Computed values

r2SCAN meta-GGA gives a (111)-oriented diamond cubic elemental silicon surface [#227] (6.3-Å-thick slab passivated with hydrogen) an ionization energy of 5.06 eV.
PBE+D3(BJ) predicts that a neutral vacant sulfur site (site 1 of 3) in Sn$_{2}$S$_{3}$Se [#156] (relative to the pure elements, supercell of 24 atoms) has a formation energy of 1.82 eV.
DFT (PBEsol) predicts that a (001)-oriented Cu$_{2}$MnSn surface [#63] (8.6 Å thick layer) has a density of states within about 0.2 eV of the Fermi level of 0.500 states/eV per atom and a largest spin moment on one atom of 3.732 μB.
MACE-MPA-0 (machine-learned potential) gives ThHf$_{3}$Pd$_{12}$ [#164] a bulk modulus of 177 GPa.
DFT (PBEsol) gives CdAsP [#24] a formation energy of -0.05 eV/atom.
DFT (PBEsol) predicts that a 2D form of Zr$_{3}$Se$_{4}$S$_{2}$ has an electron affinity of 5.25 eV.
Vashishta (force field) predicts that wurtzite indium(III) phosphide has a volume of 25.8 Å³/atom. Experimentally, InP (F-43m) has a volume of 25.27 Å³/atom (diffraction).
DFT (PBE) gives Ba substituting for Sr in rock-salt SrS [Fm-3m] (1 in 16) a lattice constant a of 6.087 Å, a mean distance from the doped site to its 6 nearest neighbours of 3.114 Å and a change in volume per atom of 1.311 %.
DFT (PBEsol) gives neutral nickel on the magnesium site in C15b CaMgNi$_{4}$ (relative to the pure elements, supercell of 24 atoms) a formation energy of 1.49 eV.
DFT (PBE) gives a neutral vacant selenium site in silver tin diselenide (AgSnSe$_{2}$) [#166] (28-site supercell) a mean outward shift of the defect site's first shell of neighbours of 0.085 Å and a largest shift of a host atom of 0.117 Å.
r2SCAN meta-GGA predicts that the (100) surface of AgAl5 [C2/m] (21.2 Å film) has a work function of 4.07 eV.
HSEsol predicts that a 2D form of beta-indium(II) selenide (1 layer thick) has an ionization energy of 6.59 eV.
DFT (PBE) gives a (010)-oriented CoPdNi$_{2}$ surface [#12] (7.8 Å thick layer) a work function of 4.46 eV.
r2SCAN meta-GGA predicts that zinc-blende InSb [F-43m] (remark: doubtful: it includes the strain energy of another functional's geometry) has a formation energy of -0.24 eV/atom. Experiment gives it a formation enthalpy of -30.5 kJ/mol (298.15 K).
DFT-LDA predicts that an osmium dopant on a ruthenium site in EuRu$_{4}$P$_{12}$ [#204] (sublattice concentration 1/8) has a net spin moment of the cell of 13.26 μB and a largest spin moment on one atom of 6.563 μB.
DFT-LDA predicts that Ti3B2Si [P63/mmc] has a density of states within about 0.4 eV of the Fermi level of 0.587 states/eV per atom.
DFT-LDA gives a 2D form of NbWS$_{4}$ [#8] (layer count 2) a cleavage energy of 0.44 J/m2.
PBE+D3(BJ) predicts that a 2D form of In$_{4}$Se$_{3}$S [#12] (layer count 2) has a computed band gap of 1.17 eV.
SevenNet-l3i5 (machine-learned potential) predicts that a (11$\bar{2}$0)-oriented CoAg surface [#187] (7.9 Å thick layer) has a surface energy of 0.94 J/m2.
DFT (PBEsol) predicts that the (110) surface of Cs2PtH3F3 [Fmm2] (6.2 Å film) has an ionization energy of 5.44 eV.
DFT (PBE) gives a (001)-oriented rock-salt calcium monoselenide surface (14.9 Å thick layer) a surface energy of 0.37 J/m2.
DFT (PBE) gives the (001) surface of Ni3Al4 [C2/m] (4.6 Å film) a mean distance to the nearest neighbour of 2.375 Å, a distance between the film's outermost nuclei of 2.957 Å and a shortest distance between two atoms of 2.363 Å.
DFT (PBEsol) gives a (010)-oriented TaNbC$_{2}$ surface [#166] (7.9 Å thick layer) a work function of 3.99 eV.
DFT (PBE) gives a neutral vacant selenium site (next to 3 Sn) in a sheet of HfSn$_{2}$S$_{4}$Se$_{2}$ (relative to the pure elements, supercell of 27 atoms) a formation energy of 0.80 eV.
PET-OMat-S+D3(BJ) (machine-learned potential) predicts that a (11$\bar{2}$0)-oriented In$_{3}$P$_{2}$Sb surface [#156] (8.7 Å thick layer) has a surface energy of 0.60 J/m2.
BLYP gives a (110)-oriented zinc-blende aluminium arsenide surface [#216] (8.1 Å thick layer) an electron affinity of 3.83 eV. Experiment gives AlAs (F-43m) an electron affinity of 3.56 eV.
DFT-LDA gives a silver dopant on a lithium site in B1 lithium chloride (sublattice concentration 1/27) (remark: doubtful: it includes the strain energy of another functional's geometry) a substitution energy of 3.33 eV.
SevenNet-0 (machine-learned potential) gives Sr$_{2}$Pt$_{3}$O$_{8}$ [#166] a bulk modulus of 123 GPa.
DFT (PBEsol) predicts that Cd2ZnHgTe4 [Cm] has a longitudinal speed of sound in a polycrystal of 3.181 km/s, a transverse speed of sound in a polycrystal of 1.580 km/s and an elastic Debye temperature of 165.3 K.
HSE06@PBE predicts that a neutral vacant tellurium site (site 3 of 3) in SnGe$_{2}$Te$_{3}$ [#8] (24-site supercell) has a computed widest gap near the Fermi level of 0.269 eV and a computed gap between filled and empty levels of 0.269 eV.
r2SCAN meta-GGA predicts that silver tetrachloroaluminate (AgAlCl$_{4}$) [#2] has a computed band gap of 3.52 eV.
r2SCAN meta-GGA predicts that a slab model of the (0001) surface of Fe$_{3}$Sn (t ≈ 8 Å, outermost Sn atoms replaced with Re) (remark: doubtful) has a work function of 4.75 eV.